Calculations on Co3Ag (space group P-6m2) with hybrid DFT (HSE06) yield a calculated band gap of 0.00 eV.
With DFT-LDA, we obtain for the (11-20) ordered HfAs0.5P0.5 surface (space group P63/mmc) (film thickness 9.2 Å) a calculated band gap of 0.00 eV.
Calculations on Ta3Co5 (space group Cmmm) with HISS yield a calculated band gap of 0.00 eV.
Calculations on the (100) Zn7Al surface (space group I4/mmm) (film thickness 9.7 Å) with HISS yield a calculated band gap of 0.00 eV.
Calculations on an atomically thin sheet of ZrS3 (zirconium trisulphide) (space group P21/m) (2 monolayers) with HISS yield a calculated band gap of 2.40 eV. Measurements on bulk ZrS3 (monoclinic, P21/m) find an optical gap of 2.17 eV (single crystal, optical transmission).
Calculations on the (001) Ti2ZnO surface (space group Cmcm) (film thickness 6.2 Å) with DFT (r2SCAN) yield a calculated band gap of 0.00 eV.
Calculations on the (10-11) Mo6Cr7 surface (space group R-3m) (film thickness 4.1 Å) with DFT (PBEsol) (remark: doubtful) yield a calculated band gap of 0.00 eV.
Calculations on a thin (110)-oriented layer of AgZnTe2 (t ≈ 9 Å, outermost Te atoms replaced with S) with DFT (r2SCAN) yield a calculated band gap of 0.00 eV.
Calculations on ScRhTe (space group F-43m) with HSEsol yield a calculated band gap of 1.01 eV.
With DFT (PBEsol), we obtain for the (10-10) Sc3Ru3Ge2Si surface (space group P-62m) (film thickness 12.0 Å) a calculated band gap of 0.00 eV.
With HSE06+D3, we obtain for LaHCl2 (space group R3m) a calculated band gap of 5.74 eV.
Calculations on a thin (100)-oriented layer of TlInSe (around 11 Å in thickness, indices relative to the ordered structure's axes, outermost Tl exchanged for Ag) with hybrid DFT (HSE06) yield a calculated band gap of 0.70 eV.
Calculations on the (11-20) HfZrCN surface (space group P3m1) (film thickness 6.4 Å) with DFT (r2SCAN) yield a calculated band gap of 0.00 eV.
Calculations on NbNiCuAl (space group F-43m) with hybrid DFT (HSE06) yield a calculated band gap of 0.00 eV.
With DFT (PBEsol), we obtain for the (100) GaAl2N3 surface (space group I-4m2) (film thickness 4.7 Å) a calculated band gap of 1.47 eV. In the lab, GaAl2N3 (alloy, P63mc) shows a band gap of 4.87 eV (film, optical transmittance and reflectance).
With hybrid DFT (HSE06), we obtain for the (110) Cs3BP2 surface (space group C2/c) (film thickness 6.6 Å) a calculated band gap of 1.49 eV.
With HISS+SOC, we obtain for Rb2NiSb2 (space group Cmcm) a calculated band gap of 1.37 eV.
Calculations on ZrTiGe (space group I4/mmm) with r²SCAN+SOC yield a calculated band gap of 0.00 eV.
Calculations on Mg4Au3Cu (space group R-3m) with DFT (PBEsol) yield a calculated band gap of 0.00 eV.
With DFT (PBEsol), we obtain for MgV4GaC2 (space group P-6m2) a calculated band gap of 0.00 eV.
Calculations on the (0001) surface of V (space group Im-3m) (10.6 Å film) with DFT (PBEsol) yield a calculated band gap of 0.00 eV. As measured, bulk V (Im-3m) has a band gap of 0 eV (a metal, no gap).
Calculations on K2BrClF2 (space group Fmm2) with r²SCAN+rVV10 yield a calculated band gap of 2.77 eV.
With r²SCAN+D3(BJ)-ATM, we obtain for Sc4Ag2CuAl (space group R-3m) a calculated band gap of 0.00 eV.
With HISS, we obtain for an atomically thin sheet of Cu2Bi2O2SSe (space group P4mm) (2 monolayers) a calculated band gap of 0.00 eV. Experiment gives bulk BiCuOS0.5Se0.5 (alloy, P4/nmm) a band gap of 0.89 eV (infrared diffuse reflectance).